First-principles data

V$_{6}$CN$_{5}$ in No. 10, (001)-plane biaxial strain: +2%
functional: PET-MAD-S 1.6 (machine-learned potential)
atomic volume: 8.8 Å³ per atom

Be$_{3}$B$_{2}$O$_{6}$ in No. 136, -2% uniaxial deformation along [100]
functional: PBEsol
strain energy: 1.853 meV per atom
uniaxial stress (+ tensile, − compressive): -4.245 GPa

Mg2Cd4ZnS7 in R-3m, +1% biaxial strain in the (0001) plane
functional: PBE
strain energy: 1.640 meV per atom
mean in-plane stress σ$_{∥}$ (positive = tensile): 1.342 GPa

FePtPd2Ni4 in Pmm2, -0.5% biaxial strain in the (010) plane
functional: PET-OMat-S (machine-learned potential)
atomic volume: 12.7 Å³ per atom

Rb$_{4}$Au$_{7}$Sn$_{2}$ in No. 166, (11$\bar{2}$0)-plane biaxial strain: +2.25%
functional: LAK
electronic DOS in a window of about ±0.4 eV centered on the Fermi energy: 0.251 states/eV per atom

GaN, (11$\bar{2}$0)-plane biaxial strain: +1.5%
functional: PBEsol
remark: without LO-TO splitting
top zone-centre optical mode: 651 1/cm
experimental value: unstrained GaN (P63mc): highest zone-centre phonon 692 cm⁻¹ (300 K, inelastic x-ray scattering)

GaAl11 in Amm2
functional: PBEsol
atomic volume: 16.3 Å³ per atom

NbTaN$_{2}$ in No. 187
functional: SCAN
electronic DOS in a window of about ±0.2 eV centered on the Fermi energy: 0.166 states/eV per atom
mean magnitude of the group velocity on the Fermi surface: 4.784 10⁵ m/s

Al$_{3}$P$_{2}$As in No. 44, -2.25% [001] uniaxial strain, lateral dimensions fixed
functional: PBEsol
lowest optical-branch frequency at the BZ center (negative for an imaginary mode): 103.3 1/cm
one-third of the trace of the high-frequency dielectric tensor: 8.678

CuCr$_{4}$AlTe$_{8}$ in No. 216, +2.4% uniaxial deformation along [110]
functional: MACE-MPA-0 (machine-learned potential)
atomic volume: 26.7 Å³ per atom

rock-salt LaSe in No. 225
functional: LDA
atomic volume: 26.9 Å³ per atom
experimental value: volume 27.65 Å³/atom (diffraction)

Cs2CuInI6 in Fm-3m
functional: PBEsol
calculated E$_{g}$: 0.00 eV